DFT results

With SevenNet-0 (machine-learned potential), we obtain for monoclinic AsMoP (Cm) a Voigt–Reuss–Hill shear modulus of 39.33 GPa, a Young's modulus (Voigt–Reuss–Hill average) of 108.0 GPa, a Poisson's ratio (Hill) of 0.372, a polycrystalline P-wave velocity of 5.250 km s⁻¹, an isotropic aggregate V_S of 2.367 km s⁻¹ and a Debye characteristic temperature from elastic data of 315.9 K. With PET-OMat-S+D3(BJ) (machine-learned potential), we obtain for rhombohedral AsCd2Cl (R3m) a volume per atom of 29 Å^3/atom. Calculations on monoclinic Hf2N3Ti (C2/m) (C2/m order) with r2SCAN (remark: doubtful: it includes the strain energy of another functional's geometry) yield a formation energy per atom of -2.0 eV atom⁻¹. With Stillinger-Weber (force field), we obtain for tetragonal CdHgTe4Zn2 (P-42m) (remark: without LO-TO splitting) a highest Γ-point phonon frequency of 261 cm^-1. With PBE, we obtain for tetragonal CNTi2 (P4/mmm) (at 8 GPa) a DOS within ~0.2 eV of E_F of 0.299 states/eV per atom and an average v_F of 6.216 10⁵ m/s. Calculations on rhombohedral FeMo (R-3m) with PBE (remark: not the ground state) yield a magnetic moment per atom of 0.7 μB per atom. Calculations on VNbO4 (I41md) with MS2 yield a calculated energy band gap of 0.8 eV. With PBE, we obtain for PtPdSi (F-43m) a volume per atom of 16 Å^3/atom. Calculations on tetragonal CoFe2Ni (P4mm) (+1.5% uniaxial strain along [110]) with PBEsol yield a volume per atom of 11 Å^3/atom. Calculations on tetragonal BiSn (I-4m2) (+3.6% biaxial strain in the (100) plane) with PBE yield a DOS within ~0.2 eV of E_F of 0.542 states/eV per atom, an average v_F of 11.57 10⁵ m/s and a direction-averaged in-plane stress σ_ip (positive for tension) of 0.393 GPa. Calculations on tetragonal CdMoO6Te (P-421m) with HSE06@PBE (remark: doubtful: the k-points may have missed a band edge, or a crossing of bands) yield a calculated energy band gap of 4.6 eV. Experimentally, it has a band gap of 3.59 eV (tetragonal). Calculations on hexagonal PW (P-6m2) with PBEsol yield a volume per atom of 14 Å^3/atom. In the lab, PW (Pnma) shows a volume of 14.39 Å³/atom (diffraction). Calculations on cubic CoGa2Li (Fm-3m) with LDA yield an elastic stiffness c44 of 110.9 GPa, a Poisson's ratio (Hill) of 0.299, a polycrystalline P-wave velocity of 5.391 km s⁻¹, an isotropic aggregate V_S of 2.885 km s⁻¹ and a Debye characteristic temperature from elastic data of 421.5 K. Calculations on monoclinic ordered Ta0.25Nb0.75P (C2) (-0.5% uniaxial strain along [100]) with LDA yield an energy difference ΔE with respect to the unstrained lattice of 0.493 meV per atom and a σ_uniaxial (tensile > 0) of -2.010 GPa. Calculations on hexagonal ordered GaSe0.5S0.5 (P-6m2) with PBE+D3(BJ) yield a volume per atom of 23 Å^3/atom. Calculations on cubic BaZrO3 (Pm-3m) with LAK yield a formation energy per atom of -3.7 eV atom⁻¹. Experimentally, it has a formation enthalpy of -1779.5 kJ/mol, or -3.6886 eV/atom (298 K). Calculations on Zr3Si5C8 (P-4) with MS2 yield a calculated energy band gap of 0.6 eV. Calculations on monoclinic Ag3Cu5O4 (Cm) (+1.6% uniaxial strain along [001], other dimensions held) with PBEsol (remark: doubtful: the gap is so narrow that the bands may be inverted) yield a hole eff. mass (directional harmonic avg.) of 0.525 m0. With PBE+D3(BJ), we obtain for trigonal Mo2S8VW (P3m1) (+3% uniaxial strain along [11-20], other dimensions held) a DOS within ~0.4 eV of E_F of 0.151 states/eV per atom, a spin polarization P close to the Fermi level of -25.99 %, a largest local magnetic moment (spin contribution) of 0.732 Bohr magnetons, an energy difference ΔE with respect to the unstrained lattice of 9.603 meV per atom and a σ_uniaxial (tensile > 0) of 6.041 GPa. With PBEsol, we obtain for tetragonal BiO8V2Y (I-4m2) a volume per atom of 14 Å^3/atom. With PBE+SOC, we obtain for hexagonal PtSbSr (P-6m2) (-0.75% biaxial strain in the (0001) plane) a DOS within ~0.2 eV of E_F of 0.492 states/eV per atom and an average v_F of 5.970 10⁵ m/s. With PBEsol, we obtain for a two-dimensional (2D) nanosheet of Cl6SnZn (on the lattice of ZnGeCl6) (remark: without LO-TO splitting) a highest Γ-point phonon frequency of 335 cm^-1. With PET-OMat-S (machine-learned potential), we obtain for cubic O6RbRe2 (Fd-3m) a polycrystalline P-wave velocity of 5.788 km s⁻¹, an isotropic aggregate V_S of 3.374 km s⁻¹ and a Debye characteristic temperature from elastic data of 448.9 K. With rev-vdW-DF2, we obtain for hexagonal CoNbSe4 (P-6m2) (-1.5% biaxial strain in the (0001) plane, other dimensions held) a mean NN distance of 2.483 angstrom, a min. Co–1NN distance of 2.377 angstrom and a maximum first-shell Co–neighbour separation r_max of 2.377 angstrom. With WC, we obtain for monoclinic Co3MoNi3Ta (Pm) a DOS within ~0.2 eV of E_F of 0.721 states/eV per atom. Calculations on ScInAlN3 (P-3m1) (P-3m1 order with 17% unlike pairs) with r2SCAN yield an average electron effective mass of 0.58 m0. With r2SCAN, we obtain for trigonal C3Si (P3m1) a formation energy per atom of 0.4 eV atom⁻¹. With PBEsol, we obtain for orthorhombic Al2LaNi (Cmmm) (-0.75% biaxial strain in the (001) plane) an energy difference ΔE with respect to the unstrained lattice of 1.288 meV per atom and a direction-averaged in-plane stress σ_ip (positive for tension) of -1.414 GPa. Calculations on trigonal MoSe3TeW (P3m1) (-2.25% uniaxial strain along [1-100], other dimensions held) with LDA yield an energy difference ΔE with respect to the unstrained lattice of 6.866 meV per atom and a σ_uniaxial (tensile > 0) of -4.646 GPa. Calculations on trigonal ordered Si0.5Ge0.5 (P3m1) (-2% uniaxial strain along [0001]) with PBE yield a volume per atom of 22 Å^3/atom. Calculations on W4Se7Te (Cm) (-2.4% biaxial strain in the (100) plane) with GFN1-xTB (tight binding) yield a calculated energy band gap of 0.7 eV. With TPSS, we obtain for cubic H6K2Pt (Fm-3m) a volume per atom of 15 Å^3/atom.